* FeNb2V3 in R-3m, (0001) biaxial strain, ε = -1.5%: r²SCAN strain normal to the (0001) plane 1.630 %
* As2Ca3P in P-62m: TM formation energy -1.13 eV/atom
* CCuNb2 in R-3m, in the Nb2AuC lattice: HSE lowest optical phonon at the zone centre (negative if imaginary) 88.15 cm⁻¹
* ordered Mg0.8Cd0.2S in I-4m2: mBJ electron effective mass 0.38 m_e
* ordered Pb2Si0.5Ge2.5 in Cm: PET-OMat-S (machine-learned potential) (remark: without LO-TO splitting) highest zone-center phonon 326 cm-1
* ordered Cd0.25Hg0.75Te in R3m: r²SCAN lattice constant a 4.648 Å, lattice constant c 45.47 Å, density 7.171 g/cm³, mean distance to the nearest neighbour 2.843 Å
* α-krypton difluoride in I4/mmm, at p = 8 GPa: r²SCAN+D3(BJ) volume 14.2 Å³/atom
* K3SSc3Se2Te3 in Cm, uniaxial strain ∥ [100]: +1.6%, transverse dimensions constant: r²SCAN calculated smallest direct gap 1.664 eV
* cesium hexafluoroosmate(V) (CsOsF6) in R-3: r²SCAN0 magnetic moment 0.38 μB/atom
* ordered Ba0.5Ca0.5Se3 in Amm2: PBEsol+D3(BJ) formation energy -0.87 eV/atom
* SeTa2 in P4/nmm, +2.4% uniaxial strain parallel to [100]: HSE06+D3(BJ) lowest optical phonon at the zone centre (negative if imaginary) 59.66 cm⁻¹
* beta-tin(IV) nitride: GGA-PBEsol elastic constant C44 33.35 GPa, Poisson's ratio (Hill average) 0.371, Vickers hardness (empirical estimate) 4.847 GPa, longitudinal speed of sound in a polycrystal 5.148 km/s, transverse speed of sound in a polycrystal 2.333 km/s, elastic Debye temperature 307.1 K [experiment: Sn3N4 (Fd-3m): Vickers hardness = 11 GPa (load 1 N)]